Calculated properties

compound; symmetry; system; method; remark; result; experimental value
trigonal V₂NbB₂C; P3̄m1; -; DFT-PBE; -; "ρ_calc 6.112 g/cm3; mean nearest-neighbour distance 2.156 Å; a-axis lattice constant 3.082 Å; c 7.546 Å; C–neighbour distance averaged over the 6 closest atoms 2.111 Å; B–neighbour distance averaged over the 6 closest atoms 2.216 Å"; -
rhombohedral KLuS₂(112̄0) slab; R3̄m; film thickness 6.0 Å; HSE06@PBE; -; computed E_gap 3.1 eV; KLuS2 (R-3m): optical gap = 4.03 eV (at room temperature, by photoluminescence excitation, on Eu-doped single-crystalline platelets)
hexagonal SrIn₂P₂; P6₃/mmc; substitutional barium impurity at the strontium site, sublattice concentration 1/6; HSE06@PBE; -; "computed maximum gap around the Fermi energy 0.742 eV; computed energy of the lowest unoccupied state relative to the highest occupied state 0.742 eV"; -
orthorhombic HfZr₂TiO₈; Fmm2; substitutional chlorine impurity at the oxygen site (4-fold site), sublattice concentration 1/16; LAK; doubtful: it includes the strain energy of another functional's geometry; substitution energy E_sub 4.0 eV; -
hexagonal Li₂AuP(0001) slab; P6₃/mmc; film thickness 7.8 Å; DFT-PBEsol; -; average DOS within approximately ±0.2 eV of the Fermi level 0.089 states/eV per atom; -
rhombohedral ordered Hf₀.₅Zr₀.₅N(101̄0) slab; R3̄m; film thickness 4.6 Å; DFT-PBEsol; -; average DOS within approximately ±0.2 eV of the Fermi level 0.414 states/eV per atom; -
tetragonal NbS₂(001) slab; I4₁/amd; film thickness 7.2 Å; DFT-PBEsol; -; "mean nearest-neighbour distance 2.376 Å; slab thickness d between the centres of the outermost atoms 5.075 Å; minimum nearest-neighbour distance 2.306 Å"; -
SnGe2; P-3m1; Al substituting for Sn, 1 in 8; PET-OMat-S (machine-learned potential); -; substitution energy E_sub -0.1 eV; -
trigonal W₂Mo(101̄0) slab; P3̄m1; film thickness 3.8 Å; MACE-MPA-0 (machine-learned potential); -; γ_surf 3.3 J/m^2; -
CdZnTe2; P1; Sb substituting for Zn (site 2 of 2), 1 in 8; r2SCAN+rVV10; -; "net magnetic moment of the simulation cell (spin only) 1 μ_B; maximum local spin moment 0.324 μ_B"; -
c-Si(001) slab; -; slab thickness 12.3 Å, H-passivated; SCAN; -; ionization potential (IP) 5.2 eV; -
γ-GaSe; R3m; sheet, 4 layers; PBE+D3(BJ); -; "mean nearest-neighbour distance 2.461 Å; distance between the outermost atomic planes 28.61 Å; average spacing between adjacent layers 7.933 Å"; -
Fe2CoPt2Mn3; C2/m; -; DFT-r2SCAN; doubtful: it includes the strain energy of another functional's geometry; formation energy per atom -0.1 eV atom⁻¹; -
orthorhombic Ti₂V₄TaNbSi₈; Amm2; -; AM05; -; average DOS within approximately ±0.4 eV of the Fermi level 0.613 states/eV per atom; -
cubic NiCu; Pm3̄m; -; DFT-PBE; -; magnetic moment 0.1 μB/atom; -
trigonal AlBN₂(112̄0) slab; P3m1; film thickness 7.1 Å; DFT-PBEsol; -; conduction band minimum below the vacuum level 2.6 eV; -
cubic TlCl; Fm3̄m; -; DFT-PBEsol; -; volume 32 Å^3/atom; TlCl (Pm-3m): volume = 29.68 Å³/atom (diffraction)
orthorhombic ordered RuGe₀.₅Si₀.₅; Pmn2₁; -; DFT-PBE; doubtful: it includes the strain energy of another functional's geometry; formation energy per atom -0.4 eV atom⁻¹; -
hexagonal TiCu(112̄0) slab; P6̄m2; film thickness 8.1 Å; BLYP; -; work function φ 2.5 eV; -
zinc-blende CdO(110) slab; -; film thickness 5.4 Å; DFT-PBEsol; -; ionization potential (IP) 5.6 eV; -
orthorhombic Zn₃SeS₂; Imm2; -; Stillinger-Weber (force field); -; volume 21 Å^3/atom; -
TiSnSSe3; Cm; sheet, 2 layers; DFT (LDA); -; cleavage energy Ecl 0.3 J/m^2; -
monoclinic YTaO₄(010) slab; P2/c; film thickness 16.1 Å; DFT-PBEsol; doubtful: it includes the strain energy of another functional's geometry; γ_surf 0.8 J/m^2; -
monoclinic HfZrTi₂O₈; Pm; -; DFT-PBEsol; -; formation energy per atom -3.3 eV atom⁻¹; -